| crystal | space group | system | theory | computed electronic band gap [eV] | experiment |
|---|---|---|---|---|---|
| trigonal In₃Al₃NP₅ | P3m1 | - | HISS | 0.66 | - |
| trigonal InAlN₂ | P3m1 | - | hybrid DFT (HSE06) | 2.10 | Al0.5In0.5N (alloy, wurtzite, P63mc): optical gap 2.56 eV (film, sputtered on sapphire, degenerate n-type 10^20-10^21 cm-3, Burstein-Moss shifted) |
| 1T-TiTe₂ | P-3m1 | applied [1-100]–[0001] shear of +3% | DFT-LDA | 0.00 | unstrained TiTe2 (P-3m1): band gap 0 eV (metallic, no gap) |
| hexagonal BaZnBO₃F | P-6 | +3% (11-20) biaxial strain | RS-DDH | 6.80 | unstrained BaZnBO3F (P-6): optical gap 5.56 eV (UV cut-off) |